Simulation summary

We ran PET-MAD-S 1.6+D3(BJ) (machine-learned potential) on Al4Te2SeS (P3, no. 143) and found that its formation energy from the elements is -0.63 eV per atom.
We ran PBEsol on Mg2CdZn2S5 (R3m) and found that its formation energy from the elements is -0.99 eV per atom.
We ran r2SCAN on HfTi3Si4 (Pmmm, no. 47) (P = 2.5 GPa) and found that its a-axis lattice constant is 3.679 Å, its b is 3.823 Å, its c lattice constant is 8.463 Å, its density ρ is 6.061 g/cm³, its mean nearest-neighbour distance is 2.653 Å and its minimum first-shell distance around Hf is 2.653 Å.
We ran rigid-ion Morse (force field) on titanium dioxide(B) (C2/m, no. 12) (ε_biax = +1.5% in the (100) plane, all other strains zero) (remark: doubtful: it relaxed to a cell whose proportions differ from the given one's by over 8%) and found that its strain energy per atom is 6.383 meV atom⁻¹ and its average in-plane stress (tensile positive) is 5.270 GPa.
When Ba2PbTiO6 (Fm-3m) is calculated with r2SCAN, the lowest Γ-point phonon frequency excluding acoustic modes (imaginary reported as negative) is 62.81 cm-1.
When Al5Co2MnNi2 (P4/mmm, no. 123) is calculated with MACE-MPA-0 (machine-learned potential), the formation energy from the elements is -0.56 eV per atom.
When InAl3O6 (R3, no. 146) is calculated with MACE-MPA-0 (machine-learned potential), the bulk modulus K is 202 GPa.
When AsInS2Te (Imm2, no. 44) is calculated with PBE (remark: without LO-TO splitting), the highest optical phonon frequency at Γ is 320 cm-1.
When zinc blende boron phosphide (F-43m, no. 216) is calculated with PBE, the modulus of rigidity (Hill average) is 161.7 GPa, the Hill Young's modulus EH is 364.2 GPa, the elastic constant C11 is 339.6 GPa, the elastic constant C12 is 73.94 GPa and the elastic constant C44 is 184.4 GPa. Experimentally, it has a shear modulus of 136 GPa, a Young's modulus of 324 GPa, a C11 of 354 GPa (single crystal, picosecond interferometry at room temperature), a C12 of 100 GPa (293 K) and a C44 of 160 GPa (293 K).
We ran optB88-vdW on AsSb3Se3Te3 (Cm) and found that its formation energy from the elements is -0.12 eV per atom.
When A15 Nb3Pb is calculated with PBEsol, the density ρ is 10.82 g/cm³, the mean nearest-neighbour distance is 2.730 Å, the a-axis lattice constant is 5.303 Å and the mean bond length between the Pb site and its 12 nearest neighbours is 2.965 Å. When Nb3Pb (Pm-3n) is measured, a = 5.333 Å (diffraction).
When MgPbBi2 (P4/mmm, no. 123) ((001) biaxial strain, ε = -1.2%) is calculated with LDA, the electronic DOS in a window of about ±0.2 eV centered on the Fermi energy is 0.492 states/eV per atom, the avg. Fermi velocity vF is 9.958 10⁵ m/s and the average in-plane stress (tensile positive) is -0.733 GPa.
We ran PBEsol on Ti2Ta2Si3Ge (Pmm2, no. 25) ((001) biaxial strain, ε = +2.4%) and found that its a-axis lattice constant is 3.551 Å, its b is 7.825 Å, its c lattice constant is 4.484 Å, its density ρ is 8.191 g/cm³, its mean nearest-neighbour distance is 2.620 Å and its minimum first-shell distance around Si is 2.594 Å.
When GaAlPSb (P3m1, no. 156) (ε_biax = +3% in the (0001) plane, all other strains zero) is calculated with PBE+D3(BJ), the strain energy per atom is 18.84 meV atom⁻¹ and the average in-plane stress (tensile positive) is 3.859 GPa.
We ran PBE+D3(BJ) on CaSn2ZnO4 (P4mm, no. 99) and found that its density ρ is 5.607 g/cm³, its mean nearest-neighbour distance is 2.154 Å, its a-axis lattice constant is 3.968 Å, its c lattice constant is 7.652 Å and its mean bond length between the Ca site and its 4 nearest neighbours is 2.266 Å.
When SnSi11 (P-4m2, no. 115) (ε_biax = +3% in the (001) plane, all other strains zero) is calculated with GFN1-xTB (tight binding) (remark: without LO-TO splitting), the highest optical phonon frequency at Γ is 408 cm-1.